PBEsol run on FePtNi6 (space group P4/mmm, no. 123), biaxial ε_∥ = +1%, (110) plane finished: volume = 11.3 Å³/atom
PBE+U run on GdMnIn4 (space group Cmcm, no. 63) finished: formation energy = -0.14 eV/atom
r2SCAN run on In3ScO6 (space group R3) (remark: doubtful: it includes the strain energy of another functional's geometry) finished: formation energy = -2.34 eV/atom
r2SCAN run on HfOsSi (space group P-62m, no. 189), +2.4% strain along [11-20], no Poisson relaxation finished: theoretical band gap = 0.00 eV
PBEsol run on ordered Ga1.5Al0.5O3 (space group Cm, no. 8), ε_[100] = +3.6%, uniaxial finished: longest distance from Ga to its first shell of neighbours = 2.063 Å, mean transverse strain = -1.051 %
PBE run on Ge3Si3C2 (space group R3m) finished: volume = 16.3 Å³/atom
AM05 run on In5AlAs6 (space group Cm, no. 8) (remark: doubtful: it includes the strain energy of another functional's geometry) finished: formation energy = -0.23 eV/atom
PBE+U run on La4MnFeO8 (space group Cmmm, no. 65) finished: formation energy = -3.13 eV/atom
PBE run on Ba2ScTaO6 (space group P4/mmm, no. 123), at the lattice parameters of Ba2AlTaO6 finished: theoretical band gap = 1.03 eV; vs expt.: unstrained Ba2ScTaO6 (Fm-3m): band gap 4.66 eV (powder, diffuse reflectance)
LDA run on Sr2ZrSnO6 (space group C2/m, no. 12) finished: formation energy = -3.24 eV/atom
PBEsol run on Na2AlBC2 (space group P-6m2), at 2 GPa finished: lowest optical phonon at the zone centre (negative if imaginary) = 119.6 cm⁻¹
PBE+D3(BJ) run on 1T-HfS2 (space group P-3m1, no. 164), +2% strain along [1-100], no Poisson relaxation finished: lowest optical phonon at the zone centre (negative if imaginary) = 145.0 cm⁻¹, mean electronic relative permittivity = 8.752, long-wavelength refractive index (mean over directions) = 2.958; vs expt.: unstrained HfS2 (CdI2 type, P-3m1): electronic permittivity 6.2 (in the basal plane, 298 K, infrared reflectance); unstrained HfS2 (P-3m1): refractive index 2.49
PBEsol run on β-Y2Si2O7 (space group C2/m, no. 12), biaxial ε_∥ = +0.75%, (100) plane finished: energy relative to the unstrained cell = 0.717 meV/atom, mean in-plane stress, positive in tension = 1.403 GPa
PET-OMAD-S (machine-learned potential) run on ordered Ge0.5Si0.5O2 (space group P21/c, no. 14), ε_[100] = -0.5%, uniaxial finished: energy relative to the unstrained cell = 0.214 meV/atom, uniaxial stress, positive in tension = -1.592 GPa
PBE run on Sc3Ga2AlN6 (space group Cm, no. 8), biaxial ε_∥ = +0.8%, (100) plane finished: lattice constant a = 11.69 Å, lattice constant b = 3.402 Å, lattice constant c = 7.887 Å, density = 4.141 g/cm³, mean distance to the nearest neighbour = 1.995 Å, shortest distance from Sc to its first shell of neighbours = 2.060 Å
LDA run on AlZrCN (space group P4/mmm, no. 123), biaxial ε_∥ = -1.5%, (001) plane finished: density of states within about 0.2 eV of the Fermi level = 0.247 states/eV per atom
PBE run on ZnSiO3 (space group Imm2, no. 44), -3% strain along [010], no Poisson relaxation finished: mean distance to the nearest neighbour = 1.831 Å, shortest distance from Zn to its first shell of neighbours = 1.981 Å, longest distance from Zn to its first shell of neighbours = 2.040 Å
r2SCAN run on Nb2InC MAX phase, biaxial ε_∥ = +1.5%, (11-20) plane finished: strain normal to the (11-20) plane = -0.916 %
optB88-vdW run on Hf2TaSe6 (space group P-3m1, no. 164), applied [11-20]–[1-100] shear of +6.75% finished: density of states within about 0.2 eV of the Fermi level = 0.282 states/eV per atom
MACE-MPA-0 (machine-learned potential) run on Cu3IBr2 (space group P-3m1, no. 164) (remark: without LO-TO splitting) finished: highest zone-center phonon frequency = 120 cm-1
EAM (force field) run on FeCoPdCu (space group Pmmm, no. 47), biaxial ε_∥ = +3%, (001) plane (remark: doubtful: it relaxed to a cell whose proportions differ from the given one's by over 8%) finished: volume = 12.7 Å³/atom
PBEsol run on glaserite K1.5Na0.5SO4, under an applied pressure of 10 GPa (remark: without LO-TO splitting) finished: highest zone-center phonon frequency = 1209 cm-1
PBE run on ordered Si0.5Sn0.5 (space group P63/mmc, no. 194) finished: density of states within about 0.2 eV of the Fermi level = 0.550 states/eV per atom, mean Fermi velocity = 9.780 10⁵ m/s, energy relative to the Cm structure = 249.6 meV/atom
LDA run on SnGe2O6 (space group C2), -1% biaxial strain in the (010) plane (remark: doubtful: it relaxed to a cell whose proportions differ from the given one's by over 8%) finished: theoretical band gap = 2.09 eV
SevenNet-0+D3(BJ) (machine-learned potential) run on ScNbAs2 (space group P-6m2, no. 187), under an applied pressure of 7.5 GPa finished: volume = 17.4 Å³/atom
r2SCAN run on Ta3MoO6 (space group R3, no. 146) finished: theoretical band gap = 0.00 eV
SevenNet-0 (machine-learned potential) run on IrPd3GeSi3 (space group Pm, no. 6) finished: shear modulus (Hill average) = 24.04 GPa, Young's modulus (Hill average) = 67.41 GPa, Poisson's ratio (Hill average) = 0.402, longitudinal speed of sound in a polycrystal = 4.016 km/s, transverse speed of sound in a polycrystal = 1.624 km/s, elastic Debye temperature = 220.9 K
PBE+D3(BJ) run on MgCd3S4 (space group Amm2) finished: formation energy = -0.90 eV/atom
r2SCAN run on ordered MoSi0.5Ge1.5 (space group Pm, no. 6), biaxial ε_∥ = +2%, (001) plane finished: longest distance from Si to its first shell of neighbours = 3.067 Å, strain normal to the (001) plane = -0.929 %
PBE run on β-Cu2P2O7 finished: net magnetic moment = 0.00 μB/atom
PET-OMat-S (machine-learned potential) run on AgCu2Sn (space group Pmm2, no. 25) finished: lowest optical phonon at the zone centre (negative if imaginary) = 44.03 cm⁻¹
GFN1-xTB (tight binding) run on ordered PbS0.25Se0.25Te0.5 (space group Pmm2, no. 25), biaxial ε_∥ = +0.8%, (001) plane finished: volume = 27.5 Å³/atom